Calculated properties

TPSS predicts that Ba₃O₆Ta in No. 12 has a DOS within ~0.2 eV of E_F of 1.122 states/eV per atom.
r²SCAN predicts that As₂SSc₃ in No. 164 has a unit cell dimension a of 3.820 angstrom, a c-axis length of 9.342 angstrom, a calculated density of 4.455 g cm⁻³ and a mean nearest-neighbor separation of 2.692 angstrom.
LDA gives AuP₂U in No. 139 a formation energy from the elements of -0.54 eV/atom.
GGA-PBEsol gives N₇Ru₃Ti₂Zr₂ in No. 160 a volume of 10.1 Å3/atom.
r²SCAN gives Sr2Ca2Ga3GeN4 in Pm (on the lattice of Sr2Ca2Si3GeN4) a DOS within ~0.4 eV of E_F of 0.171 states/eV per atom.
WC gives SSeTi in No. 24 (+1% uniaxial strain along [010]) a calculated band gap of 0.94 eV.
HSE06+BSE gives CS₂ in No. 136 a lowest direct exciton binding energy of 2.857 eV and a photon energy of the first optically allowed exciton resonance of 3.386 eV.
SevenNet-0 (machine-learned potential) predicts that Fe4PtPd3 in C2/m has a G_VRH of 51.92 GPa, a VRH Young's modulus of 136.3 GPa, an isotropic Poisson ratio (VRH) of 0.313, a polycrystalline longitudinal elastic wave velocity v_l of 4.149 km s⁻¹, a polycrystalline shear wave velocity of 2.165 km s⁻¹ and an elastic Debye temperature θ_D of 300.5 K.
r²SCAN predicts that BaCeGe₂ in No. 63 has a DOS within ~0.2 eV of E_F of 1.165 states/eV per atom, a spin polarization P close to the Fermi level of 69.61 % and a largest atomic spin magnetic moment of 1.085 Bohr magnetons.
GGA-PBEsol predicts that LaAlSi2 in P-3m1 has a formation energy from the elements of -0.55 eV/atom.
GGA-PBEsol predicts that Al₂AuCuSe₄ in No. 82 (at 2 GPa) has a harmonic mean of the directional hole effective masses of 0.299 m_0.
GGA-PBEsol gives CoV in No. 221 (-1.5% uniaxial strain along [111]) a net magnetization of 0.92 μB per atom.
LDA predicts that CdHgSTe in No. 156 (+0.5% biaxial strain in the (11-20) plane) has a volume of 29.1 Å3/atom.
GW (G0W0@PBE) predicts that MgZn3STe3 in Amm2 has a calculated E_g^dir of 1.366 eV.
Experimentally, AgGaTe2 (I-42d) has a volume of 29.51 Å³/atom (diffraction). HSE06 gives chalcopyrite AgGaTe₂ a volume of 30.8 Å3/atom.
GGA-PBEsol gives LiO₆Pb₂Ti in No. 87 a R at 589 nm of 28.49 %, a real part of the complex refractive index at 589 nm of 1.710, an absorption index k at 589 nm of 1.490, a real part of the complex refractive index at 193 nm of 2.060 and an absorption index k at 193 nm of 1.108.